{"formula": "CsIrSe₂", "sg": "#166", "xc": "SevenNet-l3i5 (machine-learned potential)", "volume per atom [A^3/atom]": 26.4}
{"formula": "LaS₂", "sg": "#71", "xc": "PET-OMat-S (machine-learned potential)", "volume per atom [A^3/atom]": 26.7, "experiment": "LaS2 (Pnma): volume = 22.93 Å³/atom (diffraction)"}
{"formula": "LuAlCl₆", "sg": "#5", "xc": "rVV10", "volume per atom [A^3/atom]": 25.4}
{"formula": "MoCoRh5In", "sg": "Pmmm", "xc": "GGA-PBEsol", "volume per atom [A^3/atom]": 13.9}